Simulation summary

At the PBEsol+SOC level, the Pu-Sn compound PuSn₃ [Pm3̄m, no. 221] (remark: not the ground state) shows an electronic density of states near the Fermi level (within about 0.2 eV) of 1.524 states/eV per atom, a maximum local spin moment of 4.680 μB and a magnitude of the largest atomic orbital magnetic moment of 2.131 μB. At the PBEsol level, the Pt-Ni-Cu compound Pt₃Ni₄Cu [I4/mmm, no. 139] shows an incompressibility of 234 GPa. At the LDA level, C₁₉Cr₂Fe₃O₁₉Sb₂ [P1̄, no. 2] (-3% uniaxial strain parallel to [010]) shows a calculated minimum direct band gap of 1.659 eV. At the optB88-vdW level, the W-Pd-Rh compound WPd₃Rh₅ [Imm2, no. 44] (remark: doubtful: it includes the strain energy of another functional's geometry) shows a formation energy from the elements of -0.07 eV/atom. At the LDA level, C₁₂H₄F₄Cl₂O₂ [P1̄, no. 2] (at p = 3 GPa) shows a volume per atom of 9.7 A^3/atom. At the PBEsol level, Tl₂CoSnTe₄ (thallium cobalt tin telluride) [I4̄2m, no. 121] shows an electronic density of states near the Fermi level (within about 0.4 eV) of 0.517 states/eV per atom and a maximum local spin moment of 1.892 μB. At the r2SCAN level, Al₄NP₂Sb [Pmm2, no. 25] shows a volume per atom of 19.1 A^3/atom. According to HSE06, Ba₂N₆BrCl [Pm, no. 6] has an a-axis length of 5.664 angstrom, a lattice constant b of 4.553 angstrom, a unit cell dimension c of 8.038 angstrom, a density of 3.870 g cm⁻³, a mean nearest-neighbour (NN) spacing of 1.936 angstrom and a β (conventional cell) of 101.1 °. According to r2SCAN, BaTeBr [Immm, no. 71] (remark: doubtful) has a m_e* of 0.23 mₑ. At the HSE12s level, Ba₃NiO₄ (barium nickel oxide) [R3̄c, no. 167] shows a magnetization M of 0.25 μB/atom. According to PBEsol, the Mo-Ni-Cu-Al compound MoNiCuAl [P4mm, no. 99] (+1% (100) biaxial strain) has a volume per atom of 12.7 A^3/atom. According to SevenNet-0 (machine-learned potential), the In-Pb compound In₂Pb₇ [P3̄1m, no. 162] (remark: without LO-TO splitting) has a maximum zone-center phonon frequency (no LO-TO splitting) of 64 cm⁻¹. According to MS1, CaLa2O4 [Fd-3m] has a m_e* of 0.90 mₑ. At the HSE06 level, SrSnO3 [P63mc] (at 15 GPa) shows a volume per atom of 13.3 A^3/atom. As measured, SrSnO3 (Pnma) at ambient pressure has a volume of 13.13 Å³/atom (diffraction). At the PET-MAD-S 1.6+D3(BJ) (machine-learned potential) level, Ag₂CdSnTeS₂Se [Cm, no. 8] (-1.2% uniaxial strain parallel to [010]) shows a volume per atom of 26.7 A^3/atom. At the HSE06 level, InTe₂ (indium telluride) [P3̄m1, no. 164] (biaxially strained by +1% in the (101̄0) plane, cell otherwise fixed) shows an electronic density of states near the Fermi level (within about 0.2 eV) of 0.519 states/eV per atom and a mean Fermi speed of 7.950 10⁵ m/s.